Calculated properties

With r2SCAN, we obtain for In3Te2S2 in C2/m a polycrystalline transverse sound velocity of 1.926 km s⁻¹ and an elastic Debye temperature θD of 213.8 K.
With GLLB-SC, we obtain for AlIn2N3 in P3m1 (-3% biaxial strain in the (0001) plane) a calculated Eg^dir of 1.001 eV.
With HISS, we obtain for Cd4HgS5 in I-4m2 a calculated band gap of 2.1 eV.
When unstrained ZrO2 (monoclinic, P21/c) is measured, the highest zone-centre phonon is 753 cm⁻¹ (powder, Raman spectroscopy). With PBEsol, we obtain for rutile-type ZrO2 in P42/mnm (+3% biaxial strain in the (001) plane) (remark: without LO-TO splitting) a highest Γ-point phonon frequency of 718 1/cm.